Computed values

With mBEEF, we obtain for zinc-blende BeS (space group F-43m) (-1% biaxial strain in the (110) plane) an energy relative to the unstrained cell of 2.247 meV/atom and a mean in-plane stress, positive in tension of -2.382 GPa.
Calculations on tetragonal HfTiMnIr intermetallic (space group P4mm) with RPA@r2SCAN yield a formation energy of -0.65 eV/atom.
With PBE0+SOC, we obtain for B3As2Sb (space group P-4m2) a computed smallest direct gap of 1.865 eV.
Calculations on Mg3ZnSn2O8 (space group P-3m1) with SCAN+rVV10 (remark: doubtful: it includes the strain energy of another functional's geometry) yield a formation energy of -2.14 eV/atom.
Calculations on rhombohedral VO (vanadium(II) oxide) (space group R-3m) with vdW-DF2 yield a volume of 9.6 Å³/atom. Experiment gives VO (Fm-3m) a volume of 8.74 Å³/atom (diffraction).
With HSE06+D3(BJ), we obtain for monoclinic Pt1 S4 Se2 Ta2 (space group C2/m) a volume of 18.9 Å³/atom.
Calculations on hexagonal LaCuO2 (lanthanum copper oxide) (space group P63/mmc) (+1% biaxial strain in the (0001) plane) with AM05 yield an energy relative to the unstrained cell of 2.025 meV/atom and a mean in-plane stress, positive in tension of 1.758 GPa.
With r2SCAN, we obtain for TlMgCuS2 (space group P2/c) (at 1.5 GPa) (remark: doubtful: two programs disagree under PBEsol) a lattice constant a of 7.207 Å.
With PET-OMAD-S (machine-learned potential), we obtain for tetragonal RbLiMgSe2 (rubidium lithium magnesium selenide) (space group I-4m2) a volume of 25.5 Å³/atom.
Calculations on tetragonal ZrAl2Ga intermetallic (space group I4/mmm) (on the lattice of ZrAl2Si) with LDA yield a density of states within about 0.2 eV of the Fermi level of 0.288 states/eV per atom and a mean Fermi velocity of 6.952 10⁵ m/s.
With PBEsol, we obtain for IrPd7 (space group Fm-3m) a phonon-limited resistivity at 300 K of 14.6 μΩ cm.
Calculations on orthorhombic Ge2 N4 Sn1 (space group Imma) (+0.5% biaxial strain in the (010) plane) with r2SCAN yield a lowest optical phonon at the zone centre (negative if imaginary) of 108.5 cm⁻¹, a mean lattice thermal conductivity at 300 K of 24.91 W/(m K) and a mean lattice thermal conductivity at 300 K with a single isotope of each element of 25.91 W/(m K).